{"compound": "Mn2CoNi2", "space_group": "No. 107", "method": "AM05", "remark": "doubtful", "magnetic moment [μB per atom]": 0.40}
{"compound": "NiFe", "space_group": "No. 129", "system": "(110) biaxial strain, ε = +1%", "lab value": "unstrained NiFe (alloy, Fm-3m): saturation moment per atom = 1.64 μB (magnetic induction)", "method": "GGA-PBE", "magnetic moment [μB per atom]": 1.59}
{"compound": "ThCr2Si2-type BaCo2As2", "space_group": "I4/mmm", "method": "GGA-PBEsol", "magnetic moment [μB per atom]": 0.19}
{"compound": "Ta2VO6", "space_group": "No. 136", "system": "in the ferromagnetic phase", "method": "BLYP", "magnetic moment [μB per atom]": 0.32}
{"compound": "TiZr2Al", "space_group": "No. 166", "system": "[11-20] axis strained uniaxially by +0.8%", "method": "GGA-PBE", "magnetic moment [μB per atom]": 0.00}
{"compound": "half-Heusler MnPtSb", "lab value": "saturation moment per atom = 1.38 μB (C1b)", "method": "GGA-PBE", "magnetic moment [μB per atom]": 1.35}
{"compound": "EuAl2Si2", "space_group": "No. 164", "lab value": "saturation moment per atom = 1.4 μB (single crystal, in a saturating field, 2 K, SQUID magnetisation)", "method": "GGA-PBE", "magnetic moment [μB per atom]": 1.37}
{"compound": "BaLaV2O6", "space_group": "No. 123", "method": "PBE+U", "magnetic moment [μB per atom]": 0.00}
{"compound": "TiVCSn", "space_group": "No. 156", "system": "pressure: 12 GPa", "method": "GGA-PBEsol", "magnetic moment [μB per atom]": 0.07}
{"compound": "Ca3LaVO6", "space_group": "No. 15", "method": "r²SCAN", "magnetic moment [μB per atom]": 0.18}
{"compound": "MnAlF5", "space_group": "Cmcm", "system": "spins ferromagnetic", "method": "LDA", "magnetic moment [μB per atom]": 0.71}
{"compound": "DyPtBi", "space_group": "F-43m", "method": "RPBE+U", "magnetic moment [μB per atom]": 1.63}
{"compound": "SrLuNi4O7", "space_group": "No. 36", "method": "PBE+U", "magnetic moment [μB per atom]": 0.08}
{"compound": "GaFeO3", "space_group": "No. 148", "lab value": "GaFeO3 (orthorhombic Pc2_1n, Pna21): saturation moment per atom = 0.09 μB (ceramic, 5 K, vibrating sample magnetometry)", "method": "GGA-PBEsol", "magnetic moment [μB per atom]": 0.00}
{"compound": "L12 Pd3Fe", "system": "(001) biaxial strain, ε∥ = +2.4%, ε⊥ = 0", "lab value": "unstrained Pd3Fe (Cu3Au type, Pm-3m): saturation moment per atom = 1.1 μB (polycrystal, atomically ordered, extrapolated to 0 K, magnetisation)", "method": "GGA-PBE", "magnetic moment [μB per atom]": 1.07}
{"compound": "Co3Cu2", "space_group": "C2/m", "system": "+0.8% biaxial strain in the (100) plane", "method": "GGA-PBE", "magnetic moment [μB per atom]": 0.97}